According to PBEsol, CuNb [Cmcm] has a density of 8.951 g/cm³, a mean distance to the nearest neighbour of 2.552 Å, a lattice constant a of 2.591 Å, a lattice constant b of 10.50 Å, a lattice constant c of 4.268 Å and a mean distance from the Nb site to its 13 nearest neighbours of 2.810 Å. At the rVV10 level, Pb2S6SnTi [Pm, monoclinic] shows a density of 4.916 g/cm³, a mean distance to the nearest neighbour of 2.491 Å, a lattice constant a of 4.739 Å, a lattice constant b of 4.694 Å, a lattice constant c of 11.75 Å and a β of the conventional cell of 91.21 °. According to rev-vdW-DF2, B5GaN3Sb3 [P-6m2, hexagonal] has a density of 4.720 g/cm³, a mean distance to the nearest neighbour of 1.986 Å, a lattice constant a of 3.345 Å and a mean distance from the Sb site to its 3 nearest neighbours of 2.038 Å. According to r²SCAN, Si8Ti3W [Amm2, orthorhombic] has a density of 5.298 g/cm³, a mean distance to the nearest neighbour of 2.457 Å, a lattice constant a of 6.922 Å, a lattice constant b of 3.517 Å, a lattice constant c of 14.21 Å and a mean distance from the Si site to its 12 nearest neighbours of 2.814 Å. According to r²SCAN, GeSi4Ta2W [Pmm2, orthorhombic] has a density of 9.781 g/cm³, a mean distance to the nearest neighbour of 2.613 Å, a lattice constant a of 3.194 Å, a lattice constant b of 8.277 Å, a lattice constant c of 4.692 Å and a mean distance from the Ge site to its 12 nearest neighbours of 2.865 Å. According to PBE, anti-Ruddlesden-Popper Ca4OSb2 [I4/mmm, tetragonal] has a density of 3.836 g/cm³, a mean distance to the nearest neighbour of 2.697 Å, a lattice constant a of 4.710 Å, a lattice constant c of 16.38 Å and a mean distance from the Ca site to its first shell of neighbours of 2.473 Å. Experiment gives it a = 4.677 Å. At the PBEsol level, AuCrO2 [R-3m, rhombohedral] (10 GPa) shows a density of 10.43 g/cm³, a mean distance to the nearest neighbour of 1.975 Å and a mean distance from the Cr site to its 6 nearest neighbours of 1.950 Å. According to PBEsol, tin dioxide [Fddd, orthorhombic] has a density of 3.671 g/cm³, a mean distance to the nearest neighbour of 1.923 Å, a lattice constant a of 5.644 Å, a lattice constant b of 11.30 Å, a lattice constant c of 17.11 Å and a mean distance from the Sn site to its 4 nearest neighbours of 1.928 Å. Measurements on SnO2 (tetragonal, hexagonal or orthorhombic) find a density of 6.95 g/cm³. According to PBE, Ag3B2Zr [P6/mmm, hexagonal] has a density of 8.234 g/cm³, a mean distance to the nearest neighbour of 2.448 Å, a lattice constant a of 5.584 Å, a lattice constant c of 3.260 Å and a mean distance from the Ag site to its 4 nearest neighbours of 2.292 Å. At the PBEsol level, F3LiMg [Pm-3m, cubic] shows a density of 2.535 g/cm³, a mean distance to the nearest neighbour of 2.093 Å, a lattice constant a of 3.866 Å and a mean distance from the Li site to its 12 nearest neighbours of 2.734 Å. At the PBE level, Pd2B [I4/mcm] shows a density of 10.34 g/cm³, a mean distance to the nearest neighbour of 2.341 Å, a lattice constant a of 5.416 Å, a lattice constant c of 4.895 Å and a mean distance from the Pd site to its 15 nearest neighbours of 2.745 Å. In the lab, Pd2B (anti-CaCl2 type, Pnnm) shows a density of 9.93 g/cm³ (calculated from lattice constants, X-ray). At the PBEsol level, Ta3Sn [P63/mmc] shows a density of 14.88 g/cm³, a mean distance to the nearest neighbour of 2.841 Å, a lattice constant a of 5.900 Å, a lattice constant c of 4.900 Å and a mean distance from the Ta site to its 12 nearest neighbours of 2.959 Å. According to PBEsol, O3VY [Pm-3m, cubic] has a density of 5.821 g/cm³, a mean distance to the nearest neighbour of 2.041 Å, a lattice constant a of 3.770 Å and a mean distance from the V site to its 6 nearest neighbours of 1.885 Å. At the PBEsol level, MnS2 [Pa-3] shows a density of 4.891 g/cm³, a mean distance to the nearest neighbour of 2.262 Å, a lattice constant a of 5.448 Å and a mean distance from the Mn site to its 6 nearest neighbours of 2.268 Å. In the lab, MnS2 (hauerite, Pa-3) shows a density of 3.5 g/cm³. At the PBEsol level, rock-salt TlBr [Fm-3m] shows a density of 6.750 g/cm³, a mean distance to the nearest neighbour of 3.270 Å, a lattice constant a of 6.540 Å and a mean distance from the Br site to its 6 nearest neighbours of 3.270 Å. Experimentally, TlBr (Fm-3m) has a = 6.56 Å (film). Experimentally, TlBr (Pm-3m) has a density of 7.5 g/cm³ (298 K). According to PBE, Ba4Cu2O3Se3 [Cm, monoclinic] has a density of 5.464 g/cm³, a mean distance to the nearest neighbour of 2.352 Å, a lattice constant a of 16.73 Å, a lattice constant b of 4.021 Å, a lattice constant c of 9.197 Å and a β of the conventional cell of 109.2 °. According to PBE+D3(BJ), In5GaAsBi5 [Pmm2] has a density of 8.740 g/cm³, a mean distance to the nearest neighbour of 3.025 Å, a lattice constant a of 4.807 Å, a lattice constant b of 4.810 Å, a lattice constant c of 14.49 Å and a mean distance from the As site to its 4 nearest neighbours of 2.876 Å. According to PBE+D3(BJ), VReSe4 [P-6m2] has a density of 8.061 g/cm³, a mean distance to the nearest neighbour of 2.495 Å, a lattice constant a of 3.295 Å, a lattice constant c of 12.12 Å and a mean distance from the V site to its 6 nearest neighbours of 2.472 Å. According to PBE, AlGaSb2 [Ima2, orthorhombic] has a density of 4.688 g/cm³, a mean distance to the nearest neighbour of 2.693 Å, a lattice constant a of 8.800 Å, a lattice constant b of 8.800 Å and a lattice constant c of 12.45 Å. At the PBEsol level, LaNaSi4 [Pmmm, orthorhombic] shows a density of 3.652 g/cm³, a mean distance to the nearest neighbour of 2.608 Å, a lattice constant a of 4.123 Å, a lattice constant b of 4.392 Å, a lattice constant c of 6.885 Å and a mean distance from the Na site to its 16 nearest neighbours of 3.410 Å. According to PBEsol, ScSbSeTe2 [Imm2] has a density of 6.090 g/cm³, a mean distance to the nearest neighbour of 2.884 Å, a lattice constant a of 4.081 Å, a lattice constant b of 5.977 Å, a lattice constant c of 22.40 Å and a mean distance from the Sc site to its 6 nearest neighbours of 2.945 Å. According to r²SCAN, AlGa2InSb4 [P1, triclinic] (P1 ordering, 56% unlike pairs) has a density of 5.220 g/cm³, a mean distance to the nearest neighbour of 2.680 Å, a lattice constant a of 8.844 Å, a lattice constant b of 9.882 Å and a lattice constant c of 9.890 Å. At the r²SCAN level, Sb4Si3 [Fd-3m, cubic] shows a density of 5.178 g/cm³, a mean distance to the nearest neighbour of 2.651 Å, a lattice constant a of 11.36 Å and a mean distance from the Sb site to its 4 nearest neighbours of 2.719 Å. According to PBE, delta-Al3Pd2 [P-3m1, trigonal] has a density of 6.001 g/cm³, a mean distance to the nearest neighbour of 2.546 Å, a lattice constant a of 4.249 Å, a lattice constant c of 5.200 Å and a mean distance from the Pd site to its 11 nearest neighbours of 2.708 Å. In the lab, Al3Pd2 (P-3m1) shows a density of 6.132 g/cm³ (X-ray) and a = 4.216, c = 5.166 Å (hexagonal, X-ray diffraction). At the PBE+D3(BJ) level, wurtzite copper(I) bromide shows a density of 5.281 g/cm³, a mean distance to the nearest neighbour of 2.438 Å, a lattice constant a of 3.977 Å, a lattice constant c of 6.586 Å and a shortest distance from Cu to another atom of 2.438 Å. In experiments on it, a = 4.06, c = 6.66 Å (hexagonal, high-temperature phase above 384 C). In experiments on CuBr (zincblende, F-43m), the density is 5.169 g/cm³ (single crystal, 300 K, X-ray density). At the PBE level, rutile niobium dioxide [P42/mnm, tetragonal] shows a density of 5.771 g/cm³, a mean distance to the nearest neighbour of 2.029 Å, a lattice constant a of 4.966 Å, a lattice constant c of 2.914 Å and a mean distance from the Nb site to its 6 nearest neighbours of 2.062 Å. As measured, it has a density of 5.9 g/cm³ (rutile type) and a = 4.84 Å (rutile). According to PBE, SnTiSi2O8 [Cmmm] has a density of 4.968 g/cm³, a mean distance to the nearest neighbour of 1.846 Å, a lattice constant a of 6.322 Å, a lattice constant b of 6.426 Å, a lattice constant c of 5.771 Å and a mean distance from the Ti site to its 6 nearest neighbours of 1.965 Å. According to PBEsol, MoO6W [P4/mmm, tetragonal] (P4/mmm ordering, 33% unlike pairs) has a density of 5.694 g/cm³ and a mean distance to the nearest neighbour of 1.897 Å. At the PBEsol level, Al2In4N3P3 [Cm, monoclinic] shows a density of 4.979 g/cm³, a mean distance to the nearest neighbour of 2.172 Å, a lattice constant a of 16.03 Å, a lattice constant b of 3.634 Å, a lattice constant c of 7.645 Å and a β of the conventional cell of 103.9 °. At the r²SCAN level, KSrNbTaO6 [F-43m] shows a density of 6.363 g/cm³, a mean distance to the nearest neighbour of 2.171 Å, a lattice constant a of 8.033 Å and a mean distance from the Ta site to its 6 nearest neighbours of 2.002 Å. According to PBEsol, Pb2HfSnO6 [P4/mmm] has a density of 9.754 g/cm³, a mean distance to the nearest neighbour of 2.205 Å, a lattice constant a of 4.110 Å, a lattice constant c of 8.141 Å and a mean distance from the Pb site to its 12 nearest neighbours of 2.897 Å. At the PBE level, silica [I41/amd, tetragonal] (1.5 GPa) shows a density of 3.787 g/cm³, a mean distance to the nearest neighbour of 1.769 Å and a shortest distance from Si to another atom of 1.769 Å. As measured, SiO2 (hexagonal quartz-like) at ambient pressure has a density of 2.65 g/cm³.